Calculated properties

## SmCuSi (space group P63/mmc)
GGA-PBEsol results
magnetic moment: 1.8 μ_B/atom

## Fe₆Co intermetallic, (112̄0) surface slab, parent-cubic {321} orientation, with a thickness of about 10 Å
DFT-LDA results
magnetic moment: 2.3 μ_B/atom

## LiAgMn₂Zr₂S₈ (space group Imm2)
DFT-LDA results
remark: not the ground state
magnetic moment: 0.6 μ_B/atom

## manganese cobalt germanide (MnCoGe) (space group Pnma)
HSE06 hybrid DFT results
magnetic moment: 1.4 μ_B/atom
experiment: net moment = 1.38 μB/atom